LDA run on ordered Sn₀.₁Si₀.₄Ge₀.₅ [I4̄m2], -0.5% uniaxial strain along [110] finished: theoretical VBM–CBM gap = 0.2 eV
SevenNet-0 (machine-learned potential) run on Sr₄PtO₆ [R3̄c], -2% uniaxial strain along [1-100] finished: elastic strain energy = 2.066 meV atom⁻¹, longitudinal stress in uniaxial tension (+) or compression (−) = -2.208 GPa
PBEsol run on VW₂CN₂ [Cm], +3% biaxial strain in the (010) plane, other dimensions held finished: nearest-neighbor distance averaged over all atoms = 2.169 angstrom, d_min(C–first shell) = 2.188 angstrom, distance from carbon to the furthest atom in its first coordination sphere = 2.204 angstrom
PBEsol run on InGa4P5 [I-4] (remark: without LO-TO splitting) finished: ω_max(Γ) = 375 cm⁻¹
PBE run on SnWO₅ [Pmn2₁] finished: harmonic mean of the directional hole effective masses = 2.478 mₑ
r²SCAN run on Sr₃PCl₃ [Pm3̄m] finished: CBM effective mass = 0.43 mₑ
LDA run on Hf₂Ti₅IrSi₈ [Pm] finished: D(E) averaged from about 0.4 eV below to about 0.4 eV above EF = 0.497 states/eV per atom
PBE run on ordered Si₀.₂₅Ge₀.₇₅ [P3m1], -0.75% biaxial strain in the (0001) plane finished: theoretical minimum direct energy gap = 0.273 eV
rev-vdW-DF2 run on ordered SnS₀.₅Se₀.₂₅Te₀.₂₅ [Pm] finished: E_form = -0.5 eV atom⁻¹
RPBE run on Tl3BiSbCl9 [P3m1] finished: CBM effective mass = 0.94 mₑ
rSCAN run on ZrSiSe₄ [P4̄m2], at 1 GPa finished: D(E) averaged from about 0.2 eV below to about 0.2 eV above EF = 0.157 states/eV per atom
PBEsol run on HfWSe₄ [Pc] (remark: doubtful: it includes the strain energy of another functional's geometry) finished: E_form = -0.5 eV atom⁻¹
PBE+D3(BJ) run on W3VS8 [Imm2], +1% uniaxial strain along [100] finished: D(E) averaged from about 0.4 eV below to about 0.4 eV above EF = 0.237 states/eV per atom, elastic strain energy = 1.132 meV atom⁻¹, longitudinal stress in uniaxial tension (+) or compression (−) = 2.182 GPa
GLLB-SC run on ScTlMo₂O₈ [P3̄m1], +2.4% uniaxial strain along [0001] (remark: doubtful) finished: CBM effective mass = 1.91 mₑ
rVV10 run on Ga₃Ge₂ [R3̄m] finished: volume per atom = 20 Å³ per atom
PBE run on HfMo₃O₈ [Immm] finished: net spin moment = 0.5 Bohr magnetons per atom
PBE run on In2O3 [R-3m] (remark: doubtful: it relaxed to a cell whose proportions differ from the given one's by over 8%) finished: volume per atom = 32 Å³ per atom; vs expt.: In2O3 (R-3c): volume = 12.61 Å³/atom (diffraction)
SevenNet-l3i5 (machine-learned potential) run on Y₂O₂Se [P3̄m1], -1% uniaxial strain along [0001] finished: volume per atom = 18 Å³ per atom
PBEsol run on Zn4S3Se [P3m1], +1% uniaxial strain along [11-20] finished: volume per atom = 20 Å³ per atom
PET-OMat-S (machine-learned potential) run on TiWO5 [Pmn21] finished: volume per atom = 14 Å³ per atom
PBEsol run on ordered ZnSe₀.₅S₀.₅ [P4̄m2], +2% biaxial strain in the (001) plane finished: volume per atom = 21 Å³ per atom
revPBE run on Ga₅AlP₆ [Cm] finished: harmonic mean of the directional hole effective masses = 0.266 mₑ
optB88-vdW run on wurtzite BP [P63mc] finished: Hill-averaged shear modulus GH = 163.8 GPa, VRH-averaged elastic modulus E = 365.8 GPa, total energy with respect to the P63/mmc structure = -369.9 meV atom⁻¹, Poisson's ratio (Hill) = 0.116, empirically estimated Vickers hardness = 24.74 GPa; vs expt.: BP (F-43m): shear modulus = 136 GPa, Young's modulus = 324 GPa, Poisson's ratio = 0.15 (polycrystal, derived from nanoindentation modulus and X-ray bulk modulus), Vickers hardness = 33 GPa (indentation)
PBEsol run on B2 AlNi [Pm-3m] finished: theoretical density = 6.037 g/cc, nearest-neighbor distance averaged over all atoms = 2.483 angstrom, unit cell dimension a = 2.867 angstrom, average Ni-site bond length (8 nearest neighbors) = 2.483 angstrom; vs expt.: density = 5.9 g/cm³ (B2), a = 2.88 Å
PW91 run on zircon (ZrSiO₄) finished: theoretical VBM–CBM gap = 4.5 eV; vs expt.: band gap = 6.5 eV (body-centred tetragonal, approximate experimental value)
PBEsol run on YLaSiGeO7 [P1], +1.2% biaxial strain in the (010) plane finished: volume per atom = 14 Å³ per atom
PET-OMat-S (machine-learned potential) run on D022 TaAl₃ [I4/mmm] finished: volume per atom = 16 Å³ per atom; vs expt.: volume = 15.75 Å³/atom (293 K, diffraction)
PBEsol run on Co₃ZnF₈ [P2/m] (remark: doubtful: it includes the strain energy of another functional's geometry) finished: E_form = -1.8 eV atom⁻¹
PBEsol run on KYSn₂O₆ [P4/mmm] finished: E_form = -2.1 eV atom⁻¹
PBEsol run on TiMoCo₄ [F4̄3m] finished: volume per atom = 12 Å³ per atom
PBEsol run on AlBN₂ [P3m1], +2.4% uniaxial strain along [0001] (remark: doubtful) finished: optical anisotropy Δn (ne − no) = 0.047
PBE run on ordered Sn₀.₅Si₀.₅O₂ [I4₁md] finished: volume per atom = 10 Å³ per atom